Simulation summary

With HSE06@PBE, we obtain for α-GeSe in Pnma a calculated min. direct gap of 1.423 eV. In the lab, it shows a smallest direct gap of 1.15 eV (single crystal, room-temperature absorption). Calculations on CoCuRh4O8 in F-43m with DFT-LDA yield a max. atomic spin moment ms of 2.341 μ_B. Calculations on a lead dopant on a tin site (next to 1 Ge and 3 Si) in ordered Si0.5Ge0.25Sn0.25 in Pm (1-in-8 substitution, +1.5% biaxial epitaxial strain on (010), i.e. {11-20} referred to the hexagonal parent cell) with DFT (PBE) yield a unit-cell edge length a of 7.239 Å, a b lattice parameter of 4.098 Å, a c-axis length of 7.274 Å, an average distance from the dopant site to its 4 nearest neighbors of 2.677 Å and a relative change in mean atomic volume of 0.257 %. With PBE0@PBE, we obtain for ordered Ge0.25Si0.75(11-20) in P3m1 (7.8 Å film with H-terminated surfaces) an ionization energy of 5.54 eV. With GFN1-xTB (tight binding), we obtain for ordered Sn0.125Ge0.125Si0.75C in Cm (remark: doubtful) an electron effective mass m* of 0.44 m₀. Calculations on a neutral zinc self-interstitial in Zn6STe5 in P-4m2 (periodic cell with 24 atoms) with r2SCAN meta-GGA yield a maximum host-atom displacement of 0.129 Å. Calculations on AgInSn in Cm with PET-OMat-S (machine-learned potential) yield an enthalpy of formation of 0.04 eV/atom. With vdW-DF-C09, we obtain for ordered Hf0.5Zr0.5As2 in Pmn2_1 (remark: doubtful: it includes the strain energy of another functional's geometry) an enthalpy of formation of -0.85 eV/atom. With DFT (PBEsol), we obtain for the (11-20) surface of rhombohedral Bi in R-3m (13.6 Å film) an average distance from each atom to its closest neighbor of 3.038 Å, a slab thickness d between the centres of the outermost atoms of 11.12 Å and a minimum distance between any two atoms of 3.036 Å. Calculations on NaLaOSe in R3m with r2SCAN meta-GGA yield an electron effective mass m* of 0.51 m₀. With r2SCAN meta-GGA, we obtain for a neutral N-on-C antisite in Ti2CN in R-3m (28-atom cell) an electronic density of states near the Fermi level (within about 0.4 eV) of 0.313 states/eV per atom. With PBE+D3(BJ), we obtain for an arsenic dopant on a sulfur site (next to 3 Ta) in TaWS2Se2 in P3m1 (substituted fraction x = 1/8) an electronic density of states near the Fermi level (within about 0.4 eV) of 0.378 states/eV per atom. With r2SCAN meta-GGA, we obtain for ThCr2Si2-type YIr2Si2 an enthalpy of formation of -1.18 eV/atom. Calculations on the (11-20) surface of A-type Y2O3 in P-3m1 (11.0 Å film) with HSE06@PBE yield a calculated Eg of 4.23 eV. In experiments on bulk Y2O3 (Ia-3), the band gap is 5.6 eV (approximate value). With DFT-LDA, we obtain for B1 CdO an electronic density of states near the Fermi level (within about 0.4 eV) of 0.315 states/eV per atom. With PET-OMAD-S (machine-learned potential), we obtain for SnPbPCl in P2/m an average volume per atom of 26.1 Å³/atom. With HSE06 hybrid DFT, we obtain for a two-dimensional crystal of rhombohedral CrCl3 (2 monolayers) an E_vac − E_CBM of 4.42 eV. Calculations on a selenium dopant on a chlorine site (1-fold site) in ZrCl4 in P-1 (substituted fraction x = 1/24) with r2SCAN+D3(BJ) yield a net μ_spin per cell of 0.999 μ_B and a max. atomic spin moment ms of 0.531 μ_B. Calculations on CsRbKScH6 in F-43m with DFT (PBE) yield an εs of 13.5. Calculations on ordered Cd2.5Zn0.5PBi in Cmmm with DFT (PBE) yield an electronic density of states near the Fermi level (within about 0.4 eV) of 0.164 states/eV per atom. With PBE+D3(BJ), we obtain for a two-dimensional crystal of NbWS4 in Pm (number of layers: 1) an ionization energy of 5.81 eV. Calculations on VCoNiSi3 in R3m with DFT (PBE) (remark: doubtful: it includes the strain energy of another functional's geometry) yield an enthalpy of formation of -0.42 eV/atom. With DFT (PBEsol), we obtain for Co2NiCu in Pmm2 an incompressibility of 215 GPa. With DFT (PBEsol), we obtain for SnSi5(11-20) in P3m1 (4.0 Å film with H-terminated surfaces) an ionization energy of 5.05 eV. With HSE06@PBE, we obtain for CuAu-ordered Al0.5Ga0.5As a calculated Eg of 1.62 eV. Calculations on a (001) slab of AgCuSn (≈13 Å thick, Sn → Au substitution at the outermost Sn sites) with DFT (PBEsol) (remark: doubtful) yield a vacuum work function of 4.58 eV. With DFT (PBEsol), we obtain for BaNCSCl(010) in P2_1/m (thickness t = 4.6 Å) an E_vac − E_CBM of 2.35 eV. With DFT (PBE), we obtain for Ca2PdCd in Amm2 an average volume per atom of 27.1 Å³/atom. With DFT (PBEsol), we obtain for neutral lithium at an interstitial site in TaNbO5 in Pm (28 atoms per supercell, pure elements as reference) (remark: doubtful: it includes the strain energy of another functional's geometry) a formation enthalpy of -1.88 eV. Calculations on FePt2Ni in R3m with DFT (PBE) yield an average volume per atom of 13.8 Å³/atom. With r2SCAN meta-GGA, we obtain for t-ZrO2(100) (thickness t = 10.8 Å) a calculated min. direct gap of 4.017 eV. Experimentally, ZrO2 (tetragonal, P42/nmc) has a smallest direct gap of 5.87 eV (film, nanostructure, 5 nm layers in Al2O3 nanolaminate, Al2O3 absorption subtracted, optical transmission and reflection). Calculations on C40 TaSi2(0001) (thickness t = 6.6 Å) with vdW-DF2 yield an electronic density of states near the Fermi level (within about 0.2 eV) of 0.867 states/eV per atom.